Simulation summary

| Formula | Space group | Case | Theory | Average volume per atom [Å³ per atom] | observed |
|---|---|---|---|---|---|
| zinc-blende HgSe | F-43m | - | DFT (r2SCAN) | 29.7 | volume = 28.07 Å³/atom (diffraction) |
| Cr2ZrTiN4 | Pmm2 | - | MACE-MPA-0 (machine-learned potential) | 9.7 | - |
| bcc tantalum | - | pressure: 1.5 GPa | EAM (force field) | 17.9 | Ta (Im-3m) at ambient pressure: volume = 18.01 Å³/atom (diffraction) |
| ordered Ga0.5Al0.5As | P3m1 | - | DFT (PBE) | 23.6 | - |